DFT results

titanium(IV) oxide(B) (space group #12) by LDA => mean atomic volume 11.6 Å3/atom; vs experiment: TiO2 (P42/mnm): volume 10.39 Å³/atom (300 K, diffraction)
ordered Sn0.5Si0.375Ge0.125 (space group #8) by HSE06 => formation energy from the elements 0.11 eV atom⁻¹